Calculated properties

Task: estimate the HSE06 hybrid DFT result for YIn₃S₆ (yttrium indium sulfide) in R3.
Answer: theoretical band gap 2.08 eV

Task: estimate the GGA-PBEsol result for ScHf2Sb in Cmcm.
Answer: total magnetic moment per atom 0.00 μB per atom

Task: estimate the G0W0@r²SCAN result for aluminium monosulfide in R3m.
Answer: theoretical Eg^dir (G0W0+SOC) 3.95 eV and theoretical offset of the smallest direct gap above the band gap in G0W0 with SOC 0.93 eV

Task: estimate the r2SCAN meta-GGA result for a (103)-oriented surface of ThSi2-type yttrium disilicide.
Answer: specific surface energy 0.67 J m-2

Q: What does HSE06 hybrid DFT give for ScGeSe in P4/nmm?
A: The theoretical band gap is 0.00 eV.

Q: What does r²SCAN+rVV10 give for Tb₃₂GaPo₃₁ in Pm3̄m (remark: 4f levels left out)?
A: The theoretical band gap is 0.00 eV.

Q: What does r²SCAN+rVV10 give for luzonite-type In3GaAs4 in P-43m?
A: The bulk modulus B is 63 GPa.

Task: estimate the HSE06 hybrid DFT result for Ca₂PO₃N in Pnma.
Answer: cell volume per atom 12.4 Å³ per atom

Task: estimate the r2SCAN meta-GGA result for the (150) surface of Nb3AlC in Cmcm.
Answer: electron work function 3.92 eV

Task: estimate the r²SCAN+rVV10 result for a (0001)-oriented surface of Tl₂Zr(BO₃)₂ in R3̄m.
Answer: electron affinity χ from a semilocal functional 1.24 eV and ionization potential (semilocal DFT) 5.19 eV

Task: estimate the r2SCAN meta-GGA result for a (331)-oriented surface of PdPt₇ intermetallic in Fm3̄m.
Answer: specific surface energy 1.92 J m-2

Task: estimate the r2SCAN meta-GGA result for cubic sodium tetraselenoantimonate.
Answer: total magnetic moment per atom 0.00 μB per atom

Task: estimate the r2SCAN meta-GGA result for a (0001)-oriented surface of Ba₆SnNb₄O₁₈ (barium tin niobium oxide) in R3̄m.
Answer: VBM depth below vacuum 5.10 eV

Task: estimate the r²SCANh result for ordered Mg₀.₈₇₅Zn₀.₁₂₅Ga₂SiAs₄ in I4̄2m.
Answer: E_f -0.44 eV/atom

Task: estimate the rev-vdW-DF2 result for a (0001)-oriented surface of 1T-palladium ditelluride.
Answer: electron work function 4.94 eV

Task: estimate the the study of adsorption in HSE06+D4 (starting from r²SCAN's structures) result for the (001) surface of HfMoN in P4/nmm.
Answer: adsorption energy of oxygen from HSE06 with the D4 dispersion correction 0.82 eV

Q: What does HSE06 with spin-orbit coupling give for NaNbS₂ (sodium niobium sulfide) in P6₃/mmc?
A: The ΔEg (smallest vertical gap minus band gap, HSE06 with SOC) is 0.61 eV and the SOC-induced band gap narrowing (HSE06) is 0.00 eV.

Q: What does HSE06, as a correction to r²SCAN+rVV10 give for a (110)-oriented surface of NaGaTe₂ (sodium gallium telluride) in I4/mcm (remark: about 1.6 eV more on a face of like energy)?
A: The ionization energy I from DFT-HSE06 is 4.16 eV and the HSE06 electron affinity of the most stable surface is 3.29 eV.

Task: estimate the r2SCAN meta-GGA result for the (001) surface of Mg8Hg3ZrS12 in P1 (another cut).
Answer: specific surface energy 0.43 J m-2

Task: estimate the DD-r²SCANH with spin-orbit coupling result for AlGeSe in R-3m.
Answer: theoretical band gap 1.56 eV

Task: estimate the r2SCAN meta-GGA result for a (331)-oriented surface of Ta₂TcOs intermetallic in Fm3̄m.
Answer: specific surface energy 2.98 J m-2

Task: estimate the GGA-PBEsol result for titanium(III) oxyfluoride in P2₁/c.
Answer: E_f -3.12 eV/atom

Task: estimate the r²SCAN+rVV10 result for Sc₃GaN (scandium gallium nitride) in Pm3̄m.
Answer: bulk modulus B 121 GPa

Task: estimate the r2SCAN meta-GGA result for MgPdCd intermetallic in P6₃/mmc.
Answer: theoretical band gap 0.00 eV

Q: What does r²SCAN+rVV10 give for KLaS₄ (potassium lanthanum sulfide) in P4/nbm?
A: The mass density is 3.42 g/cm^3, the E_compound − E_competing phases is 17 meV per atom and the crystal binding energy relative to isolated atoms is 4.38 eV/atom.

Q: What does HSEsol give for Sr16Zn7PbP16 in P1?
A: The cell volume per atom is 25.5 Å³ per atom.

Q: What does r2SCAN meta-GGA give for the (01-15) surface of Li2AgGa2 in R-3m?
A: The electron work function is 4.01 eV.

Q: What does r2SCAN meta-GGA give for LiU3O8 in Amm2?
A: The maximum local magnetic moment is 0.89 μB, the μ_0M_s is 0.00 T and the magnetic energy difference ΔE = E_other − EFM (lowest-energy other order) is -8 meV per magnetic atom.

Task: estimate the r²SCANh result for PbMg₇Zn₂₄O₃₂ (lead magnesium zinc oxide) in P1.
Answer: theoretical band gap 2.11 eV

Q: What does PBEsol ΔSCF, scaled to measurement give for Ca₃Ag₂Cl₈ (calcium silver chloride) in C2/m?
A: The first 4f-to-5d absorption energy E_abs of Ce(III) is 3.68 eV and the Ce³⁺ 5d–4f emission energy is 3.44 eV.

Task: estimate the r2SCAN meta-GGA result for Al₇RhRu₈O₃₂ (aluminum rhodium ruthenium oxide) in P1̄.
Answer: E_f -1.86 eV/atom

Q: What does r2SCAN meta-GGA give for a (112)-oriented surface of SrAuCd intermetallic in Pnma?
A: The specific surface energy is 0.69 J m-2.